PET-OMat-S (machine-learned potential) predicts that Al2C4Ti3W3 (P-3m1, no. 164) has an elastic constant C44 of 133.9 GPa. PET-OMAD-S (machine-learned potential) gives InN4Sc2Y (I-4m2, no. 119) an elastic constant C44 of 124.6 GPa. PET-OMat-S (machine-learned potential) predicts that CoMnSb2V2 (R3m, no. 160) has an elastic constant C44 of 71.32 GPa, a Poisson's ratio (Hill average) of 0.283, a longitudinal speed of sound in a polycrystal of 5.090 km/s, a transverse speed of sound in a polycrystal of 2.801 km/s and an elastic Debye temperature of 365.2 K. Experimentally, WO3 (phase not stated) has a Debye temperature of 380 K (1 to 55 K, calorimetric, heat capacity). r2SCAN predicts that tetragonal tungstic oxide (P4/nmm, no. 129) has an elastic constant C44 of 60.67 GPa, a Poisson's ratio (Hill average) of 0.252, a longitudinal speed of sound in a polycrystal of 6.536 km/s, a transverse speed of sound in a polycrystal of 3.762 km/s and an elastic Debye temperature of 516.8 K. MACE-MPA-0 (machine-learned potential) gives C2N3Nb5 (P-6m2, no. 187) an elastic constant C44 of 82.01 GPa and a Poisson's ratio (Hill average) of 0.347. r2SCAN gives CsYCdN2 (P-4m2) an elastic constant C44 of 2.19 GPa and a Poisson's ratio (Hill average) of 0.337. PBEsol gives Ba2O6TiZr (P4/mmm, no. 123) an elastic constant C44 of 101.1 GPa, a Poisson's ratio (Hill average) of 0.242, a longitudinal speed of sound in a polycrystal of 7.075 km/s, a transverse speed of sound in a polycrystal of 4.126 km/s and an elastic Debye temperature of 571.4 K. MACE-MPA-0 (machine-learned potential) predicts that CoCuP2Y (I-4m2, no. 119) has an elastic constant C44 of 59.02 GPa. MACE-MPA-0 (machine-learned potential) predicts that FePd (iron palladium) (R-3m, no. 166) has an elastic constant C44 of 54.04 GPa, a Poisson's ratio (Hill average) of 0.327, a longitudinal speed of sound in a polycrystal of 5.103 km/s, a transverse speed of sound in a polycrystal of 2.589 km/s and an elastic Debye temperature of 357.7 K. MACE-MPA-0 (machine-learned potential) gives GeMg4O8Si (P3m1, no. 156) an elastic constant C44 of 65.26 GPa and a Poisson's ratio (Hill average) of 0.273. MACE-MPA-0 (machine-learned potential) gives MoN4Zr3 (P-6m2, no. 187) an elastic constant C44 of 111.2 GPa, a Poisson's ratio (Hill average) of 0.270, a longitudinal speed of sound in a polycrystal of 7.184 km/s, a transverse speed of sound in a polycrystal of 4.033 km/s and an elastic Debye temperature of 587.1 K. PET-MAD-S 1.6 (machine-learned potential) predicts that CSTiZr (R3m, no. 160) has an elastic constant C44 of 123.7 GPa, a Poisson's ratio (Hill average) of 0.223, a longitudinal speed of sound in a polycrystal of 7.544 km/s, a transverse speed of sound in a polycrystal of 4.504 km/s and an elastic Debye temperature of 613.7 K. MACE-MPA-0+D3(BJ) (machine-learned potential) gives GaInSeTe (P3m1, no. 156) an elastic constant C44 of 9.00 GPa. SevenNet-l3i5 (machine-learned potential) gives IrPdGe (P4/nmm) (remark: doubtful: the cell is unstable against strain in DFT) an elastic constant C44 of 1.67 GPa and a Poisson's ratio (Hill average) of 0.439. PET-OMat-S (machine-learned potential) predicts that Hf2ZrW3N6 (P-6) has an elastic constant C44 of 157.4 GPa, a highest zone-centre vibration of the computed cell of 664.3 cm⁻¹, an energy of mixing from HfWN2 and ZrWN2 in the P-6 structure of 3.666 meV/atom, a Poisson's ratio (Hill average) of 0.277, a longitudinal speed of sound in a polycrystal of 6.102 km/s and a transverse speed of sound in a polycrystal of 3.390 km/s. PET-MAD-S 1.6 (machine-learned potential) predicts that wurtzite GaAs (P63mc) has an elastic constant C44 of 33.18 GPa. In experiments on H2MgO2 (P-3m1), the C44 is 21.7 GPa (brucite, trigonal, single crystal, 300 K, Brillouin scattering). PBE+D3(BJ) gives brucite H2MgO2 (P-3m1) an elastic constant C44 of 28.67 GPa and a Poisson's ratio (Hill average) of 0.198. SevenNet-l3i5 (machine-learned potential) gives Hg2SSe2TeZn2 (R3m, no. 160) an elastic constant C44 of 14.05 GPa, a highest zone-centre vibration of the computed cell of 240.8 cm⁻¹, a Poisson's ratio (Hill average) of 0.347, a longitudinal speed of sound in a polycrystal of 3.194 km/s, a transverse speed of sound in a polycrystal of 1.547 km/s and an elastic Debye temperature of 171.1 K. SevenNet-0 (machine-learned potential) gives BaPbS2 (R-3m, no. 166) an elastic constant C44 of 28.87 GPa. PET-MAD-S 1.6 (machine-learned potential) gives Mg4Al3In (R-3m) an elastic constant C44 of 30.78 GPa, a highest zone-centre vibration of the computed cell of 297.0 cm⁻¹, an energy of mixing from MgAl and MgIn in the R-3m structure of 15.46 meV/atom, a Poisson's ratio (Hill average) of 0.271, a longitudinal speed of sound in a polycrystal of 5.378 km/s and a transverse speed of sound in a polycrystal of 3.016 km/s. As measured, CoFeNi (alloy, Fm-3m) has a Poisson's ratio of 0.34 (isotropic average from single-crystal sound velocities). EAM (force field) gives CoFeNi (I4mm, no. 107) an elastic constant C44 of 109.0 GPa, a Poisson's ratio (Hill average) of 0.338, a longitudinal speed of sound in a polycrystal of 5.181 km/s, a transverse speed of sound in a polycrystal of 2.563 km/s and an elastic Debye temperature of 382.8 K. PET-MAD-S 1.6 (machine-learned potential) predicts that Y2Sc2InN5 (R3m) has an elastic constant C44 of 103.2 GPa and a Poisson's ratio (Hill average) of 0.221. PBEsol gives GaInSb2 (P3m1, no. 156) (remark: doubtful) an elastic constant C44 of 19.59 GPa, a Poisson's ratio (Hill average) of 0.277, a Vickers hardness (empirical estimate) of 3.644 GPa, a longitudinal speed of sound in a polycrystal of 3.726 km/s, a transverse speed of sound in a polycrystal of 2.071 km/s and an elastic Debye temperature of 217.2 K. PET-OMat-S (machine-learned potential) gives BiFe2LaO6 (R3, no. 146) an elastic constant C44 of 58.61 GPa.